Computed values

In the lab, Nb3Ga (Pm-3n) shows a volume of 17.21 Å³/atom (diffraction). According to HSE06, A15 Nb3Ga (space group Pm-3n) has a V/N of 17.0 A^3/atom.

According to GFN1-xTB (tight binding), Ti2CaS5 (space group #5) has a V/N of 17.7 A^3/atom.

According to r²SCAN, SrCa2N2 (space group P-3m1) has a V/N of 18.5 A^3/atom.

According to r²SCAN+D3(BJ), CuC2N3 (space group #63) has a V/N of 12.8 A^3/atom.

At the r²SCAN+D3(BJ)-ATM level, RbHS (space group P21/m) shows a V/N of 25.9 A^3/atom.

At the LDA level, GaCdAgSe3 (space group #8) shows a V/N of 25.1 A^3/atom.

At the HSE06 level, Hf2Sc2O7 (space group #12) shows a V/N of 14.5 A^3/atom.

At the HSE06 level, Au3Sn (space group Pmmn) shows a V/N of 19.1 A^3/atom.

According to PET-OMat-S (machine-learned potential), gamma AlTi has a V/N of 16.2 A^3/atom.

As measured, unstrained CuAu3 (Pm-3m) has a volume of 15.76 Å³/atom (diffraction). According to r²SCAN, CuAu3 (space group #139) (ε_biax = -1.2% in the (100) plane) has a V/N of 16.1 A^3/atom.

According to MACE-MPA-0 (machine-learned potential), RbNaMgO2 (space group C2/c) (at 20 GPa) has a V/N of 13.1 A^3/atom.

Experimentally, Cu4O3 (I41/amd) has a volume of 12.09 Å³/atom (diffraction). According to MACE-MPA-0 (machine-learned potential), paramelaconite (Cu4O3) has a V/N of 12.3 A^3/atom.